Computed values

* CH7N7O4 [Pc]: r²SCAN+D4 atomic volume 9.0 Å^3/atom [experiment: volume = 9.59 Å³/atom (293 K, diffraction)]
* AlSiSbN4 [R3]: hybrid DFT (HSE06) atomic volume 16.6 Å^3/atom
* ordered GaP0.2As0.8 [Imm2], +3% (001) biaxial strain, out-of-plane dimension fixed: DFT-LDA strain energy per atom 20.36 meV per atom, mean in-plane stress (negative in compression) 4.660 GPa
* RhNiAgIn3 [Amm2], +2% biaxial strain in the (001) plane: DFT (r2SCAN) longest center-to-vertex distance in the Ni coordination polyhedron 2.868 Å, perpendicular strain ε⊥ along the (001) normal -1.931 %
* ZrPdAuIn [F-43m], +2% biaxial strain in the (111) plane, other dimensions held: DFT-LDA calculated band-gap energy 0.00 eV
* Cd3SbBr3 [Pm-3m], (111) biaxial strain, ε = -3.6%: PET-MAD-S 1.6 (machine-learned potential) strain energy per atom 14.18 meV per atom, mean in-plane stress (negative in compression) -2.305 GPa
* CrAs [I41md]: MS1 electronic density of states near the Fermi level (within about 0.2 eV) 0.353 states/eV per atom, ⟨vF⟩ 3.602 10⁵ m/s, near-EF spin polarization 95.33 %, largest local spin magnetic moment μ_spin 3.163 μ_B [experiment: CrAs (MnP type, Pnma): ordered moment = 1.7 μB (for Cr, double helical order)]
* TiCr2 [Fd-3m]: DFT (PBEsol) electronic density of states near the Fermi level (within about 0.2 eV) 0.545 states/eV per atom
* Nb2SSeTe2 [P3m1]: RPA@r²SCAN formation enthalpy -0.79 eV atom⁻¹
* Ni5CoCu4Bi2 [Cm]: DFT (PBEsol) lattice constant a 13.47 Å, cell length b 3.753 Å, lattice parameter c 7.171 Å, crystallographic density Dx 10.82 g/cm3, average nearest-neighbor distance ⟨dNN⟩ 2.458 Å, β angle of the conventional unit cell 119.8 degrees
* ZnGaAlS4 [I-4], at 0.5 gigapascals: HSE06@PBE calculated smallest valence-to-conduction band gap at the same k-point 4.053 eV
* C3H5ClN2Se [P21/c]: rVV10 polycrystalline shear modulus in the Voigt-Reuss-Hill approximation 2.85 GPa, E_Hill 7.90 GPa, Poisson's ratio (Voigt–Reuss–Hill average) 0.386
* Pd3InSn2 [P6/mmm]: DFT (PBEsol) crystallographic density Dx 9.275 g/cm3, average nearest-neighbor distance ⟨dNN⟩ 2.748 Å, lattice constant a 5.609 Å, lattice parameter c 4.413 Å, average distance from the Pd site to its 10 nearest neighbors 2.777 Å
* InGaAlN3 [P3m1]: SCAN calculated band-gap energy 1.14 eV
* SnZnSSe [P3m1], (0001) biaxial strain, ε = +1%: rev-vdW-DF2 electron effective mass 0.13 m_e
* InGa2Al3N6 [P3m1], (0001) biaxial strain, ε = -0.75%: SevenNet-0 (machine-learned potential) atomic volume 11.7 Å^3/atom